In experiments on BP (F-43m), the density is 2.9 g/cm³. According to r²SCAN, wurtzite BP in P63mc has a crystallographic density Dx of 2.972 g/cc, an avg. NN distance rNN of 1.959 angstrom, a cell length a of 3.191 angstrom, a unit-cell parameter c of 5.296 angstrom and a shortest B nearest-neighbor distance of 1.959 angstrom.
According to r²SCAN, Hf1 N2 Zn1 in P3m1, No. 156 has a cell length a of 3.239 angstrom, a unit-cell parameter c of 5.280 angstrom, a crystallographic density Dx of 9.411 g/cc and an avg. NN distance rNN of 2.029 angstrom.
At the r²SCAN level, Ba2 Ca1 Sb2 in P-3m1, No. 164 (keeping the Ba2SrSb2 lattice) shows a calculated smallest valence-to-conduction band gap at the same k-point of 0.766 eV.
At the PBEsol level, Co2 Fe1 Ni1 Zr2 in C2/m, No. 12 shows a polycrystalline longitudinal elastic wave velocity vl of 5.939 km/s, a polycrystalline transverse sound velocity of 3.186 km/s and a θD from elastic constants of 445.8 K.
In experiments on Bi1 In1 O3 (Pna21), the volume is 13.99 Å³/atom (diffraction). According to r²SCAN, Bi1 In1 O3 in Pna2_1, No. 33 has an atomic volume of 14 Å^3/atom.
According to BEEF-vdW, Ti2RhN in R-3m has an atomic volume of 13 Å^3/atom.
According to r²SCAN, Au3 Cu2 in C2/m, No. 12 has an average distance d_avg from Au to the 12 nearest atoms of 2.797 angstrom.
At the HISS level, Li2SrSiO4 in I-42m shows an atomic volume of 11 Å^3/atom.